Simulation summary

PET-MAD-S 1.6 (machine-learned potential) run on Hf5C2N3 in R-3m, No. 166 finished: G_Hill = 154.4 GPa, E_VRH = 375.1 GPa, elastic tensor component C11 = 418.9 GPa, elastic tensor component C12 = 108.2 GPa, elastic tensor component C13 = 134.3 GPa, elastic tensor component C33 = 382.2 GPa
DFT (PBE) run on YNiC2 in Amm2 finished: ρ = 5.819 g cm⁻³, mean NN distance = 1.830 Å, lattice parameter along the a axis = 3.607 Å, length of lattice vector b = 4.520 Å, c-axis lattice parameter = 6.009 Å, average distance from the Ni site to its 4 nearest neighbors = 1.967 Å; vs experiment: a = 3.573, b = 4.508, c = 6.035 Å (orthorhombic CeNiC2-type, Amm2 setting, powder XRD, on the paper's own axes)